{"compound": "SiS (silicon monosulfide)", "space_group": "Cmc2_1", "system": "(010) surface plane", "method": "r2SCAN+D4", "IP [eV]": 5.1}
{"compound": "Rb2Mo2O7 (rubidium dimolybdate)", "space_group": "P-3m1", "system": "(10-10) surface plane", "method": "DFT-r2SCAN", "IP [eV]": 6.5}
{"compound": "SnSe (tin selenide)", "space_group": "P2_1/m", "system": "(100) surface plane", "measured": "SnSe (orthorhombic (GeS-type, Pnma)): ionisation energy 4.92 eV ((100) face, XPS secondary cut-off)", "method": "DFT-r2SCAN", "IP [eV]": 4.5}
{"compound": "SrBi2O4", "space_group": "C2/c", "system": "(10-1) surface", "method": "r2SCAN+rVV10", "IP [eV]": 5.3}
{"compound": "Ca3Mg6Sn2Si3", "space_group": "P63/m", "system": "(11-20) surface", "method": "DFT-r2SCAN", "IP [eV]": 2.5}
{"compound": "Ag2FeSnS4", "space_group": "I-4", "system": "(100) surface", "method": "DFT-r2SCAN", "IP [eV]": 5.8}
{"compound": "Rb4Pt3S5", "space_group": "P63/mcm", "system": "(0001) surface", "method": "DFT-r2SCAN", "IP [eV]": 2.6}
{"compound": "AlCNSi", "space_group": "P3m1", "system": "(11-20) surface plane", "method": "DFT-r2SCAN", "IP [eV]": 5.3}